We ran DFT (PBEsol) on an iodine dopant on a tellurium site (site 3 of 3) in a sheet of ordered HfTe1.5S1.5 (biaxial ε∥ = +1%, doping level 1 in 12) and found that its lattice parameter a is 3.713 Å, its b-axis lattice constant is 5.962 Å, its distance between the outermost atomic planes is 6.506 Å, its avg. dopant–NN distance (4 neighbors) is 3.040 Å and its relative variation of the area per atom is 0.000 %.
In experiments on SiO2 (C2221), a = 5.034, b = 8.755, c = 8.212 Å (diffraction, on the paper's own axes) and the density is 2.26 g/cm³ (α-tridymite). We ran DFT (PBE) on orthorhombic tridymite (SiO2) (C2221) and found that its lattice parameter a is 5.044 Å, its b-axis lattice constant is 8.923 Å, its cell length c is 8.378 Å, its density ρ is 2.117 g/cc, its average distance from each atom to its closest neighbor is 1.620 Å and its shortest interatomic distance is 1.616 Å.
When Hf substituting for La in LaYAl2O6 (R32) (1 in 4) is calculated with DFT (PBE), the lattice parameter a is 5.334 Å, the cell length c is 12.94 Å, the avg. dopant–NN distance (3 neighbors) is 2.172 Å and the ΔV/V (per-atom volumes) is -1.533 %.
We ran r2SCAN meta-GGA on zinc metasilicate (ZnSiO3) (Imm2) and found that its lattice parameter a is 2.743 Å, its b-axis lattice constant is 10.85 Å and its cell length c is 5.851 Å.
Measurements on CdO (Fm-3m) find a = 4.695 Å (cubic) and a density of 8.21 g/cm³ (halite type). When rock-salt cadmium oxide is calculated with DFT (PBEsol), the lattice parameter a is 4.686 Å, the density ρ is 8.287 g/cc, the average distance from each atom to its closest neighbor is 2.343 Å and the shortest interatomic distance is 2.343 Å.
We ran DFT (PBEsol) on a magnesium dopant on a lithium site (next to 1 Bi, 10 Li and 3 Sb) in Li6SbBi (R-3m) (in-plane biaxial strain of -0.5%, (0001) orientation (pseudocubic {111}), 1-in-24 substitution) and found that its lattice parameter a is 4.621 Å, its cell length c is 22.98 Å, its avg. dopant–NN distance (14 neighbors) is 3.070 Å and its ΔV/V (per-atom volumes) is 0.977 %.
When a fluorine dopant on an oxygen site (site 2 of 3) in magnesium zinc mercury oxide (Mg3Zn2HgO6) (C2) (site fraction 1/18) is calculated with DFT (PBEsol), the lattice parameter a is 10.30 Å, the b-axis lattice constant is 4.724 Å, the cell length c is 6.584 Å, the avg. dopant–NN distance (3 neighbors) is 2.082 Å and the ΔV/V (per-atom volumes) is 1.290 %.
Experiment gives Nb4AlC3 (P63/mmc) a = 3.13, c = 24.121 Å (powder, X-ray diffraction). When Nb4AlC3 (P63/mmc) is calculated with DFT (PBE), the lattice parameter a is 3.146 Å and the cell length c is 24.29 Å.
When intermetallic CuGaAl (F-43m) is calculated with r2SCAN meta-GGA, the lattice parameter a is 5.719 Å.
We ran DFT (PBEsol) on Ni substituting for Mn in FeMn (Pm-3m) (25% Ni) and found that its lattice parameter a is 2.781 Å, its avg. dopant–NN distance (8 neighbors) is 2.408 Å and its ΔV/V (per-atom volumes) is 0.827 %.
We ran DFT (PBE) on a (100) film of Pt2GeSi (about 8 Å thick ({110} on the underlying tetragonal axes)) and found that its lattice parameter a is 4.981 Å, its b-axis lattice constant is 5.049 Å, its average distance from each atom to its closest neighbor is 2.473 Å and its distance between the outermost atomic planes is 5.280 Å.
We ran r2SCAN meta-GGA on a ruthenium dopant on a rhenium site (site 2 of 4) in molybdenum rhenium selenide (MoRe2Se4) (P1) (site fraction 1/8) and found that its lattice parameter a is 6.706 Å, its b-axis lattice constant is 6.751 Å, its cell length c is 6.733 Å, its avg. dopant–NN distance (9 neighbors) is 2.612 Å and its ΔV/V (per-atom volumes) is 0.004 %.